First-principles data

According to HSE06 hybrid DFT, demartinite (potassium hexafluorosilicate) (P6₃mc) has a formation energy of -3.3 eV/atom. When K2SiF6 (Fm-3m) is measured, the formation enthalpy is -3.404 eV/atom (298.15 K, National Bureau of Standards evaluated thermochemical data).